Computed values

We ran r²SCAN on AlFe5Mo2B2 [P4/mbm] and found that its average volume per atom is 10.6 A^3/atom.
We ran r²SCAN on ScVCu4Al2 [I41/amd] and found that its average volume per atom is 13.8 A^3/atom.
When IrCuNaBr6 [P-31c] is calculated with r2SCAN+rVV10, the average volume per atom is 25.7 A^3/atom.
We ran r²SCAN on V2Se3 [C2/c] and found that its average volume per atom is 20.0 A^3/atom.
When lanthanum scandium borate [C2/c] is calculated with r²SCAN, the average volume per atom is 11.1 A^3/atom. As measured, it has a volume of 11.04 Å³/atom (diffraction).
We ran r2SCAN+rVV10 on YNaGe2Br8 [P-1] and found that its average volume per atom is 30.8 A^3/atom.
We ran r²SCAN on Pb3Ca [Pm-3m] and found that its average volume per atom is 29.7 A^3/atom. When it is measured, the volume is 29.25 Å³/atom (diffraction).
When RuPtLi4O6 [C2] is calculated with r²SCAN, the average volume per atom is 9.1 A^3/atom.
We ran r2SCAN+U on AmFeSr2O6 [Fm-3m] and found that its average volume per atom is 13.6 A^3/atom.
We ran r²SCAN on Al7Ru5Sc6 [P63/mcm] and found that its average volume per atom is 16.7 A^3/atom.
We ran r²SCAN on HfCu2 [P6/mmm] and found that its average volume per atom is 14.8 A^3/atom.
When LaAg3Ga [Cmcm] is calculated with r²SCAN, the average volume per atom is 21.8 A^3/atom.
When RuAgH2Cl8 [P-1] is calculated with r2SCAN+rVV10, the average volume per atom is 22.0 A^3/atom.
When La2AuGaAl6 [P4mm] is calculated with r²SCAN, the average volume per atom is 20.8 A^3/atom.
We ran r2SCAN+rVV10 on SnCdNa2Cl6 [R3] and found that its average volume per atom is 25.6 A^3/atom.
When MnAgCs2Cl5 [Cmc21] is calculated with r2SCAN+U+rVV10, the average volume per atom is 30.0 A^3/atom.
We ran r2SCAN+rVV10 on CrCs3Se4 [Aem2] and found that its average volume per atom is 37.4 A^3/atom.
We ran r²SCAN on InSrBa2 [P4/mmm] and found that its average volume per atom is 50.3 A^3/atom.
We ran r2SCAN+U+rVV10 on RbNiCoCl6 [P312] and found that its average volume per atom is 25.8 A^3/atom.
We ran r²SCAN on Rh8CoFe2 [C2/m] and found that its average volume per atom is 13.3 A^3/atom.
When Sc2ZnAl2 [P4/mbm] is calculated with r²SCAN, the average volume per atom is 19.0 A^3/atom.
We ran r²SCAN on BiIn3Au4Ba2 [P-4m2] and found that its average volume per atom is 27.3 A^3/atom.
When Ca3Ga2Si4 [C2/m] is calculated with r²SCAN, the average volume per atom is 21.0 A^3/atom.
We ran r²SCAN on MgHfNiPt [F-43m] and found that its average volume per atom is 15.9 A^3/atom.
When Cs3Ce2YSe6 [C2/m] is calculated with r2SCAN+rVV10, the average volume per atom is 34.0 A^3/atom.
We ran r²SCAN on Ni3YSi [P4mm] and found that its average volume per atom is 14.4 A^3/atom.
When TiCuS3 [Pnma] is calculated with r²SCAN, the average volume per atom is 19.1 A^3/atom.
We ran r2SCAN+rVV10 on Zn2GaTe4 [I-42m] and found that its average volume per atom is 29.2 A^3/atom.
We ran r²SCAN on YNi3Rh2 [Cmmm] and found that its average volume per atom is 14.6 A^3/atom.
We ran r2SCAN+U on Gd2CuPo2O14S2 [P-1] and found that its average volume per atom is 13.7 A^3/atom.
We ran r²SCAN on Al2Ga2Co3 [R-3m] and found that its average volume per atom is 12.9 A^3/atom.
We ran r²SCAN on TiAg2BaO4 [I222] and found that its average volume per atom is 15.7 A^3/atom.